Relaxed structures from a DFT study of Pb on Zn's site in ZnSe (F-43m)

They can include metastable forms and reference structures, such as a clean host or a free molecule. Learned potentials proposed many of the starting structures, and made any amorphous part.

A periodic cell (PbSe27Zn26, charge +2), relaxed in r2SCAN with forces of up to 0.16 eV/Å left:
54
Lattice="-8.4998 0 8.4998 0 8.4998 8.4998 -8.4998 8.4998 0" pbc="T T T"
Zn -2.917 2.916 0.057
Zn -5.619 5.617 0.079
Zn -5.654 2.824 2.843
Zn -2.834 5.644 2.838
Zn -2.884 0.055 2.888
Zn -0.059 2.909 2.914
Zn -8.414 5.613 2.884
Zn -5.593 8.409 2.908
Se -4.247 4.233 4.253
Se -7.076 7.071 4.276
Se -9.906 9.903 4.26
Zn -5.612 0.058 5.612
Zn -8.44 2.914 5.582
Zn -0.076 5.615 5.618
Zn -2.915 8.413 5.584
Zn -2.84 2.827 5.662
Zn -5.659 5.643 5.669
Zn -11.324 5.699 5.674
Zn -8.499 8.501 5.689
Zn -5.694 11.332 5.689
Se -7.092 4.242 7.094
Se -9.915 7.08 7.087
Se -4.264 7.075 7.085
Se -12.744 9.904 7.094
Se -7.084 9.908 7.087
Se -9.916 12.723 7.085
Zn -5.588 2.909 8.445
Zn -2.88 5.616 8.43
Pb -8.507 0.081 8.493
Zn -8.5 5.692 8.499
Zn -11.314 8.502 8.5
Zn -5.686 8.502 8.499
Zn -8.499 11.316 8.5
Se -9.906 4.244 9.907
Se -12.727 7.072 9.921
Se -7.085 7.081 9.914
Se -9.914 9.909 9.914
Se -4.251 9.903 9.907
Se -7.076 12.718 9.921
Se -12.735 12.766 9.937
Se -9.979 15.486 9.995
Se -15.444 10.018 10.059
Zn -5.676 5.697 11.322
Zn -8.5 8.503 11.31
Zn -11.312 11.332 11.305
Se -9.916 7.076 12.732
Se -12.754 9.948 12.746
Se -7.091 9.903 12.745
Se -9.937 12.768 12.73
Se -15.563 12.766 12.764
Se -12.749 15.575 12.75
Se -10.063 10.031 15.432
Se -15.51 15.488 15.513
Se -12.768 12.77 15.562

A periodic cell (PbSe27Zn26), relaxed in r2SCAN:
54
Lattice="-8.4998 0 8.4998 0 8.4998 8.4998 -8.4998 8.4998 0" pbc="T T T"
Zn -2.828 2.834 0.024
Zn -5.678 2.88 2.815
Zn -0.033 2.856 2.846
Zn -2.91 0.055 2.902
Zn -8.518 5.636 2.882
Se -4.249 4.266 4.244
Se -7.094 7.089 4.242
Se -9.928 9.93 4.263
Zn -5.569 0.06 5.564
Zn -8.466 2.853 5.647
Zn -2.825 2.875 5.671
Zn -5.668 5.691 5.656
Zn -8.507 8.512 5.668
Zn -2.838 8.487 5.65
Se -7.076 4.266 7.074
Se -9.916 7.079 7.077
Se -4.251 7.084 7.086
Se -12.733 9.93 7.07
Se -7.086 9.917 7.085
Se -9.906 12.783 7.087
Zn -5.633 2.877 8.465
Zn -2.896 5.628 8.502
Zn -8.5 5.68 8.498
Zn -11.326 8.51 8.487
Zn -5.671 8.509 8.503
Zn -8.498 11.349 8.492
Pb -8.405 16.754 8.496
Se -9.919 4.261 9.917
Se -12.75 7.083 9.896
Se -7.076 7.077 9.917
Se -9.906 9.916 9.906
Se -4.267 9.932 9.922
Se -12.759 12.717 9.926
Se -7.092 12.789 9.896
Se -15.432 10.088 10.048
Se -10.197 15.387 10.176
Zn -11.338 5.688 11.327
Zn -14.141 8.498 11.348
Zn -8.49 8.508 11.321
Zn -11.328 11.323 11.333
Zn -14.168 14.154 11.33
Se -9.901 7.079 12.74
Se -7.069 9.93 12.725
Se -15.57 12.697 12.718
Se -12.733 15.546 12.736
Se -12.733 9.893 12.751
Se -9.913 12.71 12.768
Zn -8.493 5.609 14.083
Zn -14.155 11.319 14.157
Zn -11.325 14.151 14.165
Se -15.248 15.323 15.231
Se -10.002 10.022 15.475
Se -12.703 12.689 15.573
Zn -14.088 14.11 16.974

A periodic cell (PbSe27Zn26), relaxed in r2SCAN:
54
Lattice="-8.4998 0 8.4998 0 8.4998 8.4998 -8.4998 8.4998 0" pbc="T T T"
Zn -2.823 2.796 0.044
Pb -8.302 8.208 0.262
Zn -2.872 5.691 2.836
Zn -2.961 0.046 2.923
Zn -0.063 2.884 2.905
Zn -5.63 8.516 2.908
Se -7.127 7.088 4.246
Se -4.283 4.262 4.252
Se -9.96 9.918 4.272
Zn -5.612 0.051 5.581
Zn -0.025 5.619 5.616
Zn -8.497 2.79 5.722
Zn -2.859 2.867 5.674
Zn -5.705 5.687 5.66
Zn -8.535 8.504 5.682
Zn -2.812 8.467 5.728
Zn -5.67 11.311 5.693
Se -7.098 4.258 7.092
Se -9.939 7.071 7.098
Se -4.284 7.065 7.105
Se -12.759 9.92 7.076
Se -7.114 9.907 7.102
Se -9.937 12.767 7.093
Zn -5.634 2.891 8.467
Zn -2.925 5.606 8.504
Zn -8.52 5.67 8.518
Zn -11.354 8.505 8.502
Zn -5.7 8.496 8.518
Zn -8.531 11.34 8.506
Se -9.946 4.259 9.939
Se -12.787 7.09 9.912
Se -7.092 7.061 9.939
Se -9.931 9.905 9.926
Se -4.303 9.925 9.939
Se -7.133 12.791 9.906
Se -12.766 12.705 9.955
Se -15.375 10.184 10.157
Se -10.28 15.338 10.224
Zn -8.51 8.493 11.335
Zn -5.72 11.381 11.325
Zn -11.347 11.303 11.366
Zn -14.184 14.135 11.351
Zn -8.57 14.108 11.419
Se -7.099 9.925 12.739
Se -9.929 7.072 12.755
Se -12.709 9.88 12.831
Se -15.584 12.711 12.776
Se -9.929 12.662 12.831
Se -12.77 15.531 12.773
Zn -11.344 14.138 14.187
Se -15.324 15.365 15.283
Se -9.915 9.894 15.627
Se -12.708 12.672 15.606
Zn -14.119 14.111 16.976

A periodic cell (PbSe27Zn26), relaxed in r2SCAN with forces of up to 0.15 eV/Å left:
54
Lattice="-8.4998 0 8.4998 0 8.4998 8.4998 -8.4998 8.4998 0" pbc="T T T"
Pb -8.123 8.121 0.338
Se -4.271 4.28 4.195
Se -7.104 7.119 4.184
Se -9.94 9.942 4.215
Zn -2.843 2.886 5.62
Zn -5.682 5.717 5.601
Zn -8.514 8.534 5.629
Zn -8.463 2.771 5.712
Se -7.069 4.284 7.039
Se -9.911 7.095 7.049
Se -4.264 7.091 7.049
Se -12.748 9.941 7.024
Se -9.922 12.784 7.043
Se -7.088 9.924 7.052
Zn -5.601 2.93 8.418
Zn -2.91 5.638 8.448
Zn -11.336 8.527 8.449
Zn -11.239 2.759 8.487
Zn -8.494 5.691 8.47
Zn -5.673 8.513 8.472
Zn -8.509 11.359 8.453
Se -7.114 12.827 9.841
Se -9.926 4.28 9.888
Se -12.782 7.116 9.854
Se -7.069 7.076 9.892
Se -9.909 9.92 9.872
Se -4.276 9.946 9.886
Se -12.724 12.732 9.911
Se -15.331 10.24 10.123
Se -10.251 15.372 10.15
Zn -8.547 2.917 11.349
Zn -11.368 5.711 11.276
Zn -5.665 5.651 11.306
Zn -8.491 8.509 11.288
Zn -11.308 11.33 11.325
Zn -5.703 11.409 11.254
Zn -14.081 8.57 11.381
Zn -2.939 8.562 11.369
Zn -8.565 14.119 11.383
Se -9.915 7.085 12.693
Se -7.072 9.945 12.681
Se -15.559 12.719 12.733
Se -12.736 15.544 12.72
Se -12.642 9.9 12.815
Se -9.89 12.662 12.81
Zn -8.523 5.627 14.048
Zn -5.589 8.564 14.02
Zn -14.134 11.328 14.146
Zn -11.314 14.156 14.142
Zn -11.236 8.492 14.221
Se -15.3 15.356 15.194
Se -12.641 12.653 15.562
Se -9.778 9.805 15.669
Zn -14.069 14.109 16.886

A periodic cell (PbSe64Zn63, charge +2), relaxed in r2SCAN:
128
Lattice="-11.333 0 11.333 0 11.333 11.333 -11.333 11.333 0" pbc="T T T"
Zn -5.673 5.675 0.016
Zn -2.927 2.927 0.059
Zn -8.424 8.424 0.07
Zn -5.682 2.846 2.848
Zn -2.848 5.681 2.849
Zn -2.908 0.063 2.91
Zn -0.06 2.924 2.925
Zn -8.48 5.645 2.851
Zn -11.259 8.423 2.91
Zn -5.646 8.477 2.852
Zn -8.411 11.258 2.923
Se -4.247 4.244 4.25
Se -7.079 7.074 4.254
Se -9.91 9.911 4.274
Se -12.745 12.748 4.266
Zn -8.483 2.847 5.649
Zn -2.851 8.478 5.647
Zn -5.666 0.018 5.667
Zn -2.846 2.846 5.685
Zn -11.315 5.674 5.66
Zn -5.665 5.659 5.668
Zn -0.017 5.673 5.673
Zn -14.163 8.511 5.683
Zn -8.479 8.477 5.688
Zn -11.331 11.335 5.702
Zn -5.668 11.313 5.665
Zn -8.504 14.169 5.693
Se -7.082 4.244 7.085
Se -9.917 7.081 7.087
Se -4.25 7.075 7.082
Se -12.747 9.915 7.089
Se -7.082 9.914 7.086
Se -15.579 12.745 7.087
Se -9.913 12.748 7.09
Se -12.745 15.579 7.086
Zn -8.423 0.065 8.423
Zn -11.271 2.927 8.405
Zn -0.07 8.424 8.424
Zn -2.926 11.259 8.406
Zn -5.648 2.846 8.486
Zn -2.849 5.646 8.485
Zn -14.165 5.7 8.5
Zn -8.483 5.681 8.485
Zn -16.983 8.511 8.502
Zn -11.327 8.506 8.504
Zn -5.684 8.478 8.483
Zn -14.161 11.338 8.505
Zn -8.503 11.328 8.505
Zn -11.337 14.163 8.506
Zn -5.695 14.169 8.502
Zn -8.506 16.986 8.505
Se -9.917 4.261 9.918
Se -12.749 7.088 9.917
Se -7.085 7.081 9.919
Se -15.578 9.916 9.919
Se -9.916 9.916 9.917
Se -4.269 9.912 9.913
Se -18.401 12.748 9.921
Se -12.748 12.748 9.918
Se -7.088 12.749 9.915
Se -15.581 15.579 9.921
Se -9.915 15.577 9.917
Se -12.75 18.395 9.916
Pb -11.337 0.043 11.328
Zn -8.408 2.924 11.274
Zn -11.333 5.702 11.333
Zn -5.66 5.673 11.317
Zn -2.907 8.424 11.266
Zn -14.162 8.507 11.338
Zn -8.503 8.507 11.328
Zn -16.965 11.335 11.334
Zn -11.333 11.335 11.333
Zn -5.7 11.335 11.332
Zn -14.16 14.163 11.329
Zn -8.505 14.163 11.338
Zn -11.332 16.966 11.333
Se -12.748 4.261 12.748
Se -15.579 7.081 12.748
Se -9.916 7.088 12.749
Se -12.749 9.916 12.75
Se -7.087 9.916 12.748
Se -9.916 12.748 12.749
Se -4.263 12.748 12.746
Se -7.082 15.578 12.747
Se -18.394 9.911 12.755
Se -15.577 12.749 12.752
Se -18.397 15.603 12.77
Se -12.749 15.577 12.751
Se -15.589 18.41 12.763
Se -9.912 18.393 12.753
Se -21.117 12.866 12.883
Se -12.845 21.14 12.853
Zn -8.501 5.698 14.165
Zn -11.338 8.507 14.162
Zn -5.683 8.51 14.163
Zn -14.162 11.328 14.161
Zn -8.504 11.339 14.161
Zn -16.973 14.169 14.162
Zn -11.328 14.163 14.16
Zn -14.16 16.986 14.16
Se -12.747 7.081 15.58
Se -15.581 9.915 15.582
Se -9.918 9.916 15.578
Se -12.751 12.749 15.577
Se -7.084 12.745 15.58
Se -18.401 12.771 15.598
Se -21.229 15.603 15.602
Se -15.583 15.591 15.582
Se -9.918 15.579 15.582
Se -18.413 18.423 15.586
Se -12.762 18.41 15.59
Se -15.592 21.241 15.593
Zn -8.503 8.511 16.983
Zn -11.334 11.335 16.964
Zn -14.163 14.169 16.97
Zn -17 17.008 16.999
Se -12.754 9.912 18.395
Se -9.919 12.749 18.401
Se -15.6 12.773 18.398
Se -18.417 15.591 18.415
Se -12.77 15.604 18.395
Se -21.236 18.41 18.409
Se -15.586 18.423 18.412
Se -18.406 21.242 18.406
Se -12.886 12.874 21.111
Se -15.603 15.605 21.228
Se -18.409 18.411 21.235
Se -21.148 21.14 21.151

A periodic cell (PbSe64Zn63), relaxed in r2SCAN with forces of up to 0.11 eV/Å left:
128
Lattice="-11.333 0 11.333 0 11.333 11.333 -11.333 11.333 0" pbc="T T T"
Zn -2.87 2.866 0.022
Zn -5.645 5.64 0.011
Zn -5.68 2.842 2.84
Zn -8.503 5.68 2.828
Zn -2.839 5.676 2.838
Zn -2.921 0.023 2.92
Zn -0.023 2.885 2.886
Zn -11.345 8.435 2.908
Zn -8.451 11.331 2.88
Se -7.085 7.089 4.248
Se -9.923 9.915 4.25
Se -4.253 4.253 4.252
Se -12.761 12.753 4.262
Zn -5.66 0.002 5.661
Zn -8.493 2.842 5.654
Zn -2.842 2.842 5.678
Zn -11.321 5.647 5.681
Zn -0.011 5.646 5.652
Zn -5.668 5.676 5.665
Zn -8.503 8.504 5.667
Zn -11.34 11.333 5.671
Zn -5.66 11.318 5.671
Zn -8.498 14.159 5.671
Se -7.082 4.253 7.081
Se -9.916 7.084 7.083
Se -4.25 7.087 7.083
Se -12.753 9.91 7.084
Se -7.087 9.913 7.086
Se -15.583 12.747 7.083
Se -9.921 12.745 7.086
Se -12.754 15.581 7.089
Zn -8.404 0.019 8.403
Zn -5.657 2.842 8.493
Zn -11.31 2.871 8.459
Zn -14.161 5.658 8.503
Zn -8.496 5.677 8.495
Zn -2.832 5.675 8.501
Zn -11.335 8.5 8.501
Zn -5.672 8.501 8.499
Zn -14.168 11.331 8.499
Zn -8.504 11.334 8.503
Zn -2.868 11.321 8.462
Zn -11.336 14.165 8.502
Zn -5.666 14.156 8.502
Zn -8.493 16.977 8.494
Se -9.91 4.257 9.913
Se -12.749 7.078 9.917
Se -7.083 7.082 9.917
Se -15.582 9.908 9.913
Se -9.917 9.912 9.918
Se -4.256 9.912 9.92
Se -12.75 12.743 9.917
Se -7.086 12.744 9.921
Se -18.406 12.751 9.905
Se -15.576 15.582 9.912
Se -9.919 15.578 9.919
Se -12.748 18.425 9.917
Zn -8.443 2.889 11.313
Zn -11.332 5.67 11.335
Zn -5.674 5.654 11.322
Zn -2.914 8.431 11.334
Zn -14.166 8.499 11.332
Zn -8.5 8.499 11.335
Zn -16.995 11.332 11.326
Zn -11.333 11.331 11.334
Zn -5.673 11.331 11.339
Zn -14.164 14.165 11.33
Zn -8.503 14.165 11.335
Zn -11.333 17.004 11.331
Pb -11.279 22.503 11.348
Se -15.582 7.082 12.749
Se -18.417 9.912 12.741
Se -12.748 9.911 12.749
Se -15.58 12.744 12.745
Se -12.746 15.579 12.746
Se -9.92 18.43 12.744
Se -12.754 4.257 12.755
Se -9.915 7.078 12.752
Se -7.082 9.908 12.755
Se -9.915 12.742 12.751
Se -4.263 12.751 12.761
Se -18.389 15.596 12.76
Se -7.09 15.582 12.754
Se -15.623 18.362 12.766
Se -21.062 12.956 12.936
Se -13.036 21.004 13.023
Zn -16.999 8.502 14.162
Zn -11.332 8.498 14.167
Zn -14.163 11.333 14.163
Zn -8.498 11.329 14.168
Zn -16.992 14.159 14.168
Zn -11.331 14.165 14.163
Zn -19.833 16.995 14.166
Zn -14.169 16.981 14.171
Zn -17.007 19.818 14.171
Se -12.749 7.08 15.582
Se -15.58 9.911 15.578
Se -9.911 9.906 15.584
Se -18.385 12.748 15.612
Se -12.743 12.743 15.58
Se -7.083 12.745 15.584
Se -21.238 15.591 15.604
Se -15.58 15.565 15.588
Se -9.911 15.583 15.575
Se -18.413 18.393 15.583
Se -12.761 18.36 15.628
Se -15.615 21.219 15.619
Zn -14.166 8.5 16.994
Zn -11.325 11.33 16.993
Zn -14.162 14.157 16.998
Zn -16.997 16.985 17.001
Zn -19.826 19.815 16.991
Zn -14.168 19.817 17.01
Se -12.743 9.909 18.411
Se -15.598 12.744 18.399
Se -9.903 12.749 18.404
Se -18.408 15.562 18.415
Se -12.752 15.585 18.403
Se -21.231 18.352 18.367
Se -15.577 18.391 18.419
Se -18.366 21.219 18.37
Zn -11.33 8.419 19.745
Zn -16.988 19.815 19.828
Se -20.948 20.974 20.937
Se -12.895 12.904 21.102
Se -15.59 15.58 21.245
Se -18.361 18.348 21.233
Zn -19.748 19.754 22.651

A periodic cell (PbSe64Zn63, charge +1, atomic moments summing to 0.7 μB), relaxed in r2SCAN:
128
Lattice="-11.333 0 11.333 0 11.333 11.333 -11.333 11.333 0" pbc="T T T"
Zn -2.915 2.916 0.036
Zn -5.671 5.672 0.016
Zn -8.433 8.433 0.037
Zn -5.676 2.842 2.842
Zn -8.49 5.657 2.843
Zn -2.842 5.678 2.842
Zn -5.656 8.492 2.843
Zn -2.904 0.031 2.904
Zn -0.036 2.912 2.913
Zn -11.296 8.432 2.901
Zn -8.426 11.293 2.908
Se -4.25 4.249 4.251
Se -7.082 7.081 4.252
Se -9.915 9.913 4.262
Se -12.75 12.748 4.259
Zn -5.666 0.016 5.667
Zn -8.49 2.842 5.657
Zn -2.842 2.842 5.677
Zn -11.316 5.672 5.662
Zn -5.666 5.667 5.667
Zn -0.017 5.671 5.67
Zn -14.165 8.503 5.677
Zn -8.49 8.492 5.678
Zn -2.843 8.492 5.655
Zn -11.334 11.335 5.685
Zn -5.668 11.319 5.666
Zn -8.502 14.169 5.682
Se -7.082 4.249 7.084
Se -9.915 7.084 7.085
Se -4.25 7.082 7.083
Se -12.749 9.915 7.087
Se -7.084 9.916 7.085
Se -15.581 12.749 7.086
Se -9.917 12.749 7.087
Se -12.751 15.58 7.085
Zn -8.429 0.032 8.429
Zn -11.296 2.915 8.418
Zn -0.036 8.432 8.432
Zn -2.91 11.293 8.423
Zn -5.657 2.842 8.491
Zn -14.167 5.688 8.499
Zn -8.491 5.678 8.492
Zn -2.843 5.657 8.491
Zn -16.989 8.503 8.501
Zn -11.33 8.505 8.502
Zn -5.677 8.492 8.491
Zn -14.164 11.337 8.502
Zn -8.503 11.333 8.503
Zn -11.336 14.166 8.503
Zn -5.683 14.169 8.501
Zn -8.503 16.992 8.502
Se -9.915 4.258 9.916
Se -12.749 7.086 9.918
Se -7.084 7.084 9.917
Se -15.58 9.916 9.917
Se -9.917 9.917 9.918
Se -4.259 9.914 9.916
Se -18.409 12.749 9.916
Se -12.749 12.748 9.917
Se -7.086 12.748 9.918
Se -15.582 15.58 9.916
Se -9.916 15.579 9.918
Se -12.751 18.404 9.916
Pb -11.338 0.026 11.328
Zn -8.421 2.913 11.298
Zn -11.333 5.687 11.333
Zn -5.663 5.671 11.317
Zn -2.9 8.432 11.299
Zn -14.164 8.505 11.336
Zn -8.502 8.505 11.331
Zn -16.982 11.335 11.332
Zn -11.333 11.336 11.333
Zn -5.684 11.335 11.334
Zn -14.164 14.166 11.33
Zn -8.502 14.166 11.336
Zn -11.333 16.983 11.333
Se -9.917 7.086 12.749
Se -12.749 9.917 12.749
Se -7.085 9.916 12.75
Se -15.58 12.748 12.749
Se -9.916 12.748 12.75
Se -12.749 15.579 12.75
Se -12.75 4.258 12.751
Se -15.582 7.084 12.75
Se -18.405 9.913 12.751
Se -4.257 12.749 12.751
Se -18.387 15.613 12.765
Se -7.083 15.58 12.751
Se -15.604 18.393 12.759
Se -9.914 18.404 12.752
Se -21.065 12.931 12.935
Se -12.909 21.085 12.912
Zn -8.5 5.687 14.167
Zn -11.336 8.505 14.164
Zn -5.677 8.503 14.165
Zn -14.164 11.333 14.163
Zn -8.502 11.337 14.164
Zn -16.985 14.168 14.165
Zn -11.33 14.166 14.164
Zn -14.164 16.991 14.164
Se -12.75 7.084 15.582
Se -15.582 9.916 15.582
Se -9.917 9.916 15.58
Se -12.749 12.748 15.58
Se -7.084 12.749 15.582
Se -18.39 12.763 15.609
Se -21.235 15.612 15.612
Se -15.582 15.586 15.581
Se -9.914 15.58 15.582
Se -18.414 18.418 15.586
Se -12.759 18.394 15.605
Se -15.607 21.238 15.608
Zn -8.501 8.503 16.989
Zn -11.332 11.335 16.981
Zn -14.165 14.169 16.983
Zn -17 17.002 16.999
Se -12.751 9.913 18.406
Se -9.915 12.749 18.408
Se -15.611 12.764 18.388
Se -18.418 15.586 18.417
Se -12.765 15.614 18.386
Se -21.241 18.393 18.394
Se -15.586 18.419 18.414
Se -18.392 21.238 18.392
Se -12.941 12.939 21.058
Se -21.088 21.085 21.088
Se -15.613 15.614 21.233
Se -18.395 18.394 21.24

A periodic cell (PbSe27Zn26), relaxed in r2SCAN with forces of up to 0.13 eV/Å left:
54
Lattice="-8.4998 0 8.4998 0 8.4998 8.4998 -8.4998 8.4998 0" pbc="T T T"
Zn -2.842 2.877 0.078
Zn -5.561 5.605 0.055
Zn -5.703 8.441 2.818
Zn -8.511 11.259 2.826
Zn -5.62 2.874 2.895
Zn -2.78 5.681 2.91
Zn -8.464 5.616 2.962
Zn -11.38 8.537 2.994
Se -4.199 4.264 4.331
Se -7.059 7.054 4.33
Se -9.895 9.911 4.341
Zn -2.895 8.511 5.631
Zn -8.43 2.872 5.667
Zn -11.31 5.627 5.707
Zn -14.04 8.537 5.651
Zn -8.475 8.495 5.738
Zn -5.649 11.297 5.701
Zn -5.615 5.687 5.756
Zn -11.268 11.385 5.757
Se -7.055 4.242 7.132
Se -9.894 7.047 7.126
Se -12.684 9.91 7.13
Se -4.197 7.08 7.173
Se -7.051 9.898 7.159
Se -9.852 12.791 7.174
Pb -0.264 8.15 8.274
Zn -11.286 8.487 8.546
Zn -14.196 11.255 8.517
Zn -8.47 5.668 8.551
Zn -5.628 8.508 8.582
Zn -8.457 11.342 8.568
Zn -11.405 14.074 8.621
Se -15.62 9.84 9.908
Se -9.891 4.245 9.966
Se -12.696 7.05 9.961
Se -7.047 7.064 9.976
Se -9.87 9.896 9.969
Se -4.215 9.922 9.998
Se -12.806 12.63 9.963
Se -7.045 12.767 9.98
Se -10.187 15.33 10.308
Zn -8.451 8.502 11.391
Zn -11.32 11.296 11.376
Zn -14.145 14.129 11.378
Se -12.809 9.861 12.713
Se -15.565 12.632 12.719
Se -9.857 7.077 12.823
Se -7.021 9.916 12.797
Se -9.902 12.693 12.791
Se -12.734 15.523 12.798
Zn -16.903 14.086 14.121
Se -10.135 10.16 15.374
Se -15.229 15.334 15.351
Se -12.729 12.692 15.612

A periodic cell (PbSe27Zn26), relaxed in r2SCAN with forces of up to 0.21 eV/Å left:
54
Lattice="-8.4998 0 8.4998 0 8.4998 8.4998 -8.4998 8.4998 0" pbc="T T T"
Zn -2.865 2.882 0.047
Zn -5.681 2.888 2.821
Zn -2.928 0.046 2.914
Zn -0.063 2.887 2.856
Se -4.259 4.291 4.243
Se -7.109 7.103 4.226
Se -9.948 9.937 4.257
Zn -5.588 0.041 5.576
Zn -8.459 2.877 5.639
Zn -5.674 5.725 5.645
Zn -2.841 2.89 5.665
Zn -8.523 8.516 5.657
Zn -5.674 11.326 5.659
Se -7.083 4.287 7.069
Se -9.931 7.079 7.069
Se -4.252 7.096 7.087
Se -12.747 9.935 7.057
Se -7.095 9.907 7.082
Se -9.916 12.779 7.086
Zn -5.648 2.884 8.444
Zn -2.903 5.626 8.502
Zn -8.504 5.698 8.496
Zn -11.343 8.515 8.479
Zn -5.671 8.515 8.507
Zn -8.508 11.343 8.489
Pb -8.479 16.833 8.484
Se -9.934 4.291 9.921
Se -12.774 7.103 9.894
Se -7.076 7.08 9.924
Se -9.914 9.906 9.904
Se -4.271 9.937 9.934
Se -12.772 12.714 9.914
Se -7.1 12.778 9.897
Se -15.459 10.122 10.046
Se -10.214 15.373 10.186
Zn -11.354 5.73 11.331
Zn -14.172 8.529 11.33
Zn -8.491 8.514 11.33
Zn -11.339 11.325 11.325
Zn -14.175 14.147 11.327
Zn -8.525 14.128 11.376
Se -12.755 9.911 12.743
Se -7.067 9.934 12.734
Se -15.59 12.715 12.729
Se -12.754 15.542 12.745
Se -9.912 7.099 12.753
Se -9.923 12.71 12.763
Zn -8.501 5.626 14.099
Zn -11.356 8.519 14.147
Zn -11.335 14.146 14.162
Se -15.308 15.363 15.286
Se -10.055 10.095 15.452
Se -12.736 12.71 15.576
Zn -14.117 14.127 16.975

A periodic cell (PbSe27Zn26, charge +2), relaxed in HSE06:
54
Lattice="-8.4998 0 8.4998 0 8.4998 8.4998 -8.4998 8.4998 0" pbc="T T T"
Zn -2.919 2.917 0.066
Zn -5.614 5.612 0.08
Zn -5.654 2.827 2.842
Zn -2.838 5.642 2.839
Zn -2.887 0.064 2.892
Zn -0.066 2.91 2.916
Zn -8.414 5.61 2.888
Zn -5.589 8.407 2.913
Se -4.246 4.23 4.253
Se -7.078 7.073 4.28
Se -9.906 9.904 4.267
Zn -5.609 0.065 5.61
Zn -8.431 2.915 5.58
Zn -0.079 5.613 5.615
Zn -2.916 8.409 5.582
Zn -2.84 2.827 5.663
Zn -5.657 5.641 5.665
Zn -11.321 5.701 5.678
Zn -8.499 8.502 5.691
Zn -5.694 11.328 5.69
Se -7.091 4.252 7.094
Se -9.911 7.082 7.089
Se -4.27 7.075 7.085
Se -12.736 9.903 7.094
Se -7.084 9.908 7.088
Se -9.913 12.719 7.086
Zn -5.586 2.91 8.437
Zn -2.882 5.613 8.425
Pb -8.508 0.073 8.491
Zn -8.5 5.693 8.5
Zn -11.31 8.501 8.5
Zn -5.688 8.502 8.499
Zn -8.499 11.312 8.5
Se -9.907 4.251 9.909
Se -12.724 7.075 9.92
Se -7.086 7.084 9.912
Se -9.913 9.908 9.914
Se -4.259 9.903 9.909
Se -7.079 12.716 9.918
Se -12.739 12.764 9.938
Se -9.978 15.494 9.992
Se -15.453 10.012 10.05
Zn -5.681 5.698 11.32
Zn -8.501 8.502 11.309
Zn -11.31 11.328 11.305
Se -9.917 7.075 12.725
Se -7.089 9.903 12.735
Se -12.751 9.951 12.748
Se -9.941 12.765 12.737
Se -12.75 15.573 12.749
Se -15.562 12.764 12.762
Se -10.056 10.03 15.441
Se -15.511 15.495 15.517
Se -12.763 12.765 15.557

A periodic cell (PbSe27Zn26, charge +1, net moment 1 μB), relaxed in HSE06:
54
Lattice="-8.4998 0 8.4998 0 8.4998 8.4998 -8.4998 8.4998 0" pbc="T T T"
Zn -2.901 2.901 0.044
Zn -5.622 5.621 0.041
Zn -5.662 2.833 2.837
Zn -2.837 5.659 2.838
Zn -2.887 0.034 2.889
Zn -0.043 2.898 2.9
Zn -8.455 5.621 2.878
Zn -5.612 8.446 2.889
Se -4.248 4.239 4.252
Se -7.081 7.075 4.263
Se -9.914 9.908 4.258
Zn -5.611 0.034 5.612
Zn -8.453 2.901 5.598
Zn -0.041 5.619 5.621
Zn -2.892 8.446 5.607
Zn -2.835 2.833 5.666
Zn -11.323 5.681 5.675
Zn -5.66 5.659 5.665
Zn -8.499 8.502 5.679
Zn -5.678 11.327 5.677
Se -7.083 4.251 7.088
Se -9.913 7.081 7.087
Se -4.257 7.075 7.087
Se -12.743 9.908 7.086
Se -7.083 9.909 7.087
Se -9.914 12.736 7.086
Pb -8.506 0.053 8.494
Zn -5.6 2.898 8.46
Zn -2.878 5.619 8.462
Zn -8.5 5.682 8.5
Zn -11.322 8.503 8.5
Zn -5.677 8.503 8.5
Zn -8.499 11.325 8.5
Se -9.913 4.252 9.915
Se -12.739 7.075 9.917
Se -7.084 7.082 9.915
Se -9.913 9.909 9.915
Se -4.253 9.908 9.917
Se -7.081 12.735 9.918
Se -12.741 12.753 9.937
Se -15.406 10.088 10.095
Se -10.056 15.438 10.061
Zn -5.676 5.681 11.324
Zn -8.5 8.503 11.321
Zn -11.322 11.326 11.322
Se -9.914 7.076 12.74
Se -12.75 9.929 12.749
Se -7.082 9.907 12.744
Se -9.933 12.755 12.742
Se -15.564 12.753 12.758
Se -12.749 15.56 12.751
Se -10.101 10.098 15.396
Se -15.44 15.438 15.441
Se -12.758 12.755 15.565

A periodic cell (PbSe27Zn26), relaxed in HSE06 with forces of up to 0.21 eV/Å left:
54
Lattice="-8.4998 0 8.4998 0 8.4998 8.4998 -8.4998 8.4998 0" pbc="T T T"
Zn -2.826 2.834 0.022
Zn -5.678 2.882 2.81
Zn -0.031 2.857 2.844
Zn -2.908 0.055 2.9
Zn -8.521 5.633 2.886
Se -4.251 4.269 4.245
Se -7.093 7.092 4.236
Se -9.924 9.93 4.26
Zn -5.573 0.058 5.566
Zn -8.467 2.847 5.654
Zn -2.822 2.877 5.669
Zn -5.671 5.694 5.656
Zn -8.506 8.51 5.665
Se -7.075 4.263 7.073
Se -9.916 7.077 7.076
Se -4.251 7.086 7.085
Se -12.731 9.933 7.067
Se -7.084 9.915 7.082
Se -9.905 12.785 7.088
Zn -5.638 2.872 8.465
Zn -2.898 5.63 8.502
Zn -8.498 5.678 8.496
Zn -11.327 8.509 8.486
Zn -5.67 8.508 8.502
Zn -8.497 11.349 8.492
Pb -8.416 16.773 8.517
Se -9.918 4.259 9.914
Se -12.752 7.085 9.897
Se -7.074 7.074 9.916
Se -9.907 9.915 9.906
Se -4.265 9.932 9.92
Se -12.759 12.714 9.923
Se -7.093 12.793 9.895
Se -15.449 10.074 10.036
Se -10.194 15.389 10.172
Zn -11.337 5.687 11.322
Zn -14.141 8.504 11.346
Zn -8.489 8.507 11.321
Zn -11.329 11.322 11.334
Zn -14.165 14.154 11.329
Se -9.905 7.08 12.739
Se -7.068 9.932 12.724
Se -15.568 12.698 12.718
Se -12.734 15.548 12.737
Se -12.73 9.891 12.754
Se -9.912 12.704 12.773
Zn -8.491 5.613 14.083
Zn -11.332 8.49 14.155
Zn -14.154 11.319 14.157
Zn -11.325 14.152 14.163
Se -15.263 15.335 15.245
Se -9.983 10.003 15.498
Se -12.701 12.688 15.571
Zn -14.087 14.112 16.969
